First-principles data

## BaLaCuSe4 [I4mm]
DFT (PBEsol) results
elastic stiffness constant C33: 114.0 GPa
elastic stiffness constant C44: 29.33 GPa
Hill-averaged Poisson ratio: 0.316
polycrystalline longitudinal sound velocity: 3.993 km s⁻¹
S-wave velocity of the polycrystalline material: 2.070 km s⁻¹
θD^el: 238.2 K

## CsKPdGe2 [P-6m2], under biaxial strain of -1% in the (10-10) plane
r2SCAN meta-GGA results
remark: without LO-TO splitting
highest-frequency Γ mode without LO–TO splitting: 413 cm^-1

## NbRh5 [Cmmm], under biaxial strain of -1.2% in the (001) plane
DFT-LDA results
density of states within about 0.2 eV of the Fermi energy: 0.825 states/eV per atom

## Pt2S2SeTe [Pm]
HSE06+D3(BJ) results
B0: 82 GPa

## Au [Fm-3m], +0.75% uniaxial strain along [111]
HSE06 hybrid DFT results
volume per atom: 18 Å³ per atom
expt.: unstrained Au (Fm-3m): volume 16.96 Å³/atom (diffraction)

## ZrTa2TiB4 [Pmm2]
TPSS results
heat of formation: -0.8 eV/atom

## MgYScPt2 [I-4m2], +1% biaxial strain in the (001) plane
DFT (PBEsol) results
volume per atom: 21 Å³ per atom

## YScO4 [Cm]
r2SCAN meta-GGA results
remark: doubtful: two programs disagree under PBEsol
electron effective mass m*: 1.70 m_0